Calculated properties

crystal, symmetry, case, functional, volume [Å³/atom], experiment
Sc₄TiN₄P, "Cm, No. 8", -4.5% biaxial strain parallel to (100), DFT-PBEsol, 11.3, -
Zr4AlCd, P-6m2, -, DFT-PBEsol, 20.7, -
HfNiGeSi, Pmn21, -, PET-OMat-S (machine-learned potential), 15.5, -
NaH (sodium hydride), "Fm-3m, No. 225", -, PET-OMat-S (machine-learned potential), 14.1, volume = 14.53 Å³/atom (diffraction)
spinel tin nitride, "Fd-3m, No. 227", -, DFT-PBE, 13.6, -
Ni₄FeRu₃, "R-3m, No. 166", at 2.5 GPa, DFT-PBE, 12.1, -
ferroelectric orthorhombic zirconia, -, +1% biaxial strain parallel to (100), DFT-PBEsol, 11.4, unstrained ZrO2 (Pca21): volume = 11.28 Å³/atom (diffraction)
Mg14SiBi, Amm2, +0.75% biaxial strain in the (001) plane, PET-OMAD-S (machine-learned potential), 22.5, -
InAuSb₂, "P3m1, No. 156", -, SCAN, 30.8, -
Cs₂PtC₂, "P-3m1, No. 164", -, PET-OMat-S (machine-learned potential), 30.0, volume = 28.71 Å³/atom (diffraction)
AgCu₂Al₃, "Fmm2, No. 42", -, PET-OMat-S (machine-learned potential), 15.2, -
Hf2Ti3Mo3N8, Pm, +0.5% uniaxial strain along [001], DFT-PBE, 10.5, -